Q: What does WC give for a two-dimensional structure of WReSSe₃?
A: The average DOS within approximately ±0.2 eV of the Fermi level is 0.412 states/eV per atom.

Task: estimate the DFT (PBE) result for lanthanum yttrium oxide in P3m1.
Answer: calculated bandgap energy 4.1 eV

Q: What does DFT (PBEsol) give for TaNbN₂ in Fdd2?
A: The average DOS within approximately ±0.4 eV of the Fermi level is 0.093 states/eV per atom and the total energy with respect to the Pmm2-ordered phase is 0.426 meV atom⁻¹.

Q: What does DFT-LDA give for Cs₂CaCl₄ in I4/mmm?
A: The calculated bandgap energy is 5.1 eV.

Q: What does rSCAN give for LaPb₂TaO₆ in Fm3̄m (remark: doubtful: it includes the strain energy of another functional's geometry)?
A: The ΔEf is -2.4 eV atom⁻¹.

Task: estimate the PET-OMAD-S (machine-learned potential) result for yttrium thiophosphate in I4̄ (remark: doubtful: the cell is unstable against strain in DFT).
Answer: B0 31 GPa

Q: What does DFT-LDA give for Al₄P₂AsSb in Pmm2?
A: The B0 is 75 GPa.

Task: estimate the DFT (PBEsol) result for Fe₂Pt₃Ni₃ in P4̄m2 (remark: doubtful: it includes the strain energy of another functional's geometry).
Answer: ΔEf -0.2 eV atom⁻¹

Task: estimate the DFT (PBE) result for Pd₈In₃Sn in P6̄m2.
Answer: average DOS within approximately ±0.4 eV of the Fermi level 0.397 states/eV per atom

Q: What does MACE-MPA-0 (machine-learned potential) give for Ni2IrCuAl2 in P-4m2?
A: The mean atomic volume is 15 A^3/atom.

Task: estimate the DFT (PBEsol) result for Co₂PtPdSi₂ in P4̄m2.
Answer: mean atomic volume 13 A^3/atom

Q: What does DFT-LDA give for Li₃PS₂Se₂ in P4̄2m (Cmm2 atomic arrangement with 57% mixed pairs) (remark: doubtful: the cells may differ in a second way, such as a distortion that only some of them made, so their differences needn't come from the stated change)?
A: The total energy with respect to the Fmm2-ordered phase is 2.694 meV atom⁻¹.

Q: What does GFN1-xTB (tight binding) give for ZrTi₃O₈ in P2/m (biaxially strained by +3% in the (100) plane, cell otherwise fixed)?
A: The orientationally averaged effective hole mass (harmonic average) is 0.951 m₀, the ΔE vs. the undeformed cell is 18.00 meV atom⁻¹ and the avg. in-plane stress (+ = tension) is 9.061 GPa.

Q: What does r2SCAN meta-GGA give for Ca2Cr2O5 in Pbam (remark: not the ground state)?
A: The mean atomic volume is 12 A^3/atom.

Task: estimate the vdW-DF2 result for antimony trisulfide in P6₁ (at a pressure of 2 GPa).
Answer: calculated direct band gap 1.185 eV
In the lab, Sb2S3 (Pnma) at ambient pressure shows a smallest direct gap of 1.72 eV (single crystal, direct, optical absorption).

Q: What does LAK give for Ba₂TiVO₆ in P4/mmm?
A: The net magnetic moment μ is 0.1 μB/atom.

Q: What does HSE06 hybrid DFT give for a two-dimensional structure of ScSb₃Se₂Te₄ (uniaxially strained in-plane by +1.2%, normal to a shortest lattice vector) (remark: doubtful)?
A: The ionisation energy is 5.2 eV.

Task: estimate the DFT (PBEsol) result for Pd₄Ni₂Ge₃ in Amm2 (remark: doubtful).
Answer: lattice parameter b 11.88 Å

Q: What does PBE+D2 give for wurtzite AlN in P63mc (-1% uniaxial strain along [0001]) (remark: without LO-TO splitting)?
A: The highest-frequency Γ mode without LO–TO splitting is 731 cm^-1.
When AlN (F-43m) is measured, the highest zone-centre phonon is 646 cm⁻¹ (film, infrared spectroscopic ellipsometry).

Q: What does r2SCAN+D3(BJ) give for Ga2AlN3 in R3?
A: The calculated direct band gap is 3.222 eV.
In the lab, Ga2AlN3 (alloy, P63mc) shows a band gap of 4.09 eV (film, photoluminescence peak).

Task: estimate the AM05 result for Ag₃AsO₃ in R3c (+1% equibiaxial strain in (0001)) (remark: doubtful: the k-points may have missed a band edge, or a crossing of bands).
Answer: effective mass of electrons 1.22 m₀

Task: estimate the DFT-LDA result for HgZnS₂ in P3m1 (+3% equibiaxial strain in (112̄0)).
Answer: ΔE vs. the undeformed cell 13.31 meV atom⁻¹ and avg. in-plane stress (+ = tension) 3.401 GPa

Q: What does vdW-DF-C09 give for CdMnSSe in P3m1 (ferromagnetic (101̄0) sheets with alternating magnetization)?
A: The net magnetic moment μ is 0.0 μB/atom.

Q: What does PW91 give for AuCu3Sn4 in P2/m (+1.5% biaxial strain in the (001) plane)?
A: The average DOS within approximately ±0.2 eV of the Fermi level is 0.330 states/eV per atom.